Formula  Symmetry  System  Functional  Ionization potential [eV]  experiment
MgZrN2  Pnma  (001) surface plane, 11.1 Å film  HSE06  4.16  -
SnSe  I4/m  (110) surface, 12.1 Å film  r2SCAN+rVV10  5.37  SnSe (orthorhombic (GeS-type, Pnma)): ionisation energy 4.92 eV ((100) face, XPS secondary cut-off)
CuInTe2  Pmn21  (100) surface, 4.4 Å film  HISS+SOC  5.49  -
RbNaMgO2  -  (001) thin film, about 9 Å thick (on the ordered crystal's own axes), with Cs for the outermost Rb  HSEsol+SOC  3.93  -
MgHgS2  Pna2_1  (100) surface plane, 3.5 Å film  vdW-DF2  5.92  -
InGa2AlP4  P3m1  (11-20) surface plane, 9.8 Å film  HSE06  5.90  -
trirutile ZnTa2O6  -  (100) surface plane, 7.1 Å film  HSE06  8.56  -
CsVSSe2  P-1  (010) surface plane, 19.7 Å film  r²SCAN  3.36  -
MgYAlGe2  P3m1  (11-20) surface, 6.4 Å film  HISS  4.47  -
NaO  P6_3/mmc  (11-20) surface plane, 5.5 Å film  r²SCAN  3.38  -
Na4AgCl5  R-3m  (11-20) surface, 7.9 Å film  HSE12  6.69  -
Ga2SeS  Pmn2_1  ultrathin sheet, 1 layer  rVV10  6.11  -
TlCdCrCl6  P312  (11-20) surface plane, 9.7 Å film  r2SCAN+rVV10  7.19  -
CuHfNS  R-3m  (11-20) surface plane, 3.6 Å film  PBEsol  5.15  -
Pb2Sn4S3Se3  P-3m1  (10-10) surface plane, 3.6 Å film  BEEF-vdW  4.82  -
SrAl2Te4  -  (100) thin film, about 12 Å thick (on the ordered crystal's own axes)  PBEsol  5.51  -